Computed values

compound  space group  case  theory  mean atomic volume [Å³/atom]  experiment
Ir2Zn3 intermetallic  P-3m1, no. 164  -  PET-OMat-S (machine-learned potential)  16.2  -
TiTe2S  P21/m, no. 11  -  r2SCAN+D3(BJ)  23.8  -
NbTaV intermetallic  Imma, no. 74  -  MACE-MPA-0 (machine-learned potential)  17.1  -
IrSbTe  Pmn21, no. 31  -  MACE-MPA-0 (machine-learned potential)  23.5  -
gallium antimonide  R-3m, no. 166  +1% uniaxial strain along [0001]  r2SCAN  29.3  -
Ca2PtPd intermetallic  Fm-3m, no. 225  -  HSE06  21.5  -
hawleyite (cadmium sulphide)  -  +1% biaxial strain in the (111) plane  PET-MAD-S 1.6 (machine-learned potential)  25.6  unstrained CdS (F-43m): volume = 24.81 Å³/atom (diffraction)
copper aluminum tin sulfide CuAlSnS4  I-4, no. 82  -  PBEsol  21.2  -
InGa2AlP2As2  Cm, no. 8  -  r2SCAN  22.8  -
δ′-niobium mononitride  -  -  LDA  10.1  volume = 10.55 Å³/atom (diffraction)
BaTeBr  Immm, no. 71  -  PET-OMAD-S+D3(BJ) (machine-learned potential)  34.8  -
cesium sodium copper oxide CsNa2CuO2  I4/mmm, no. 139  -  r2SCAN  17.6  -
CsYSSe  R3m  -  PET-OMAD-S (machine-learned potential)  29.5  -
molybdenum phosphide  P-6m2, no. 187  +1.6% uniaxial strain along [1-100]  rVV10  15.0  unstrained MoP (P-6m2): volume = 14.35 Å³/atom (diffraction)
Rh2O3(II)-type indium(III) oxide  -  -1.5% uniaxial strain along [010]  r2SCAN+D4  12.2  unstrained In2O3 (R-3c): volume = 12.61 Å³/atom (diffraction)
barium titanium tin oxide Ba2TiSnO6  Fm-3m, no. 225  -  r2SCAN  13.4  -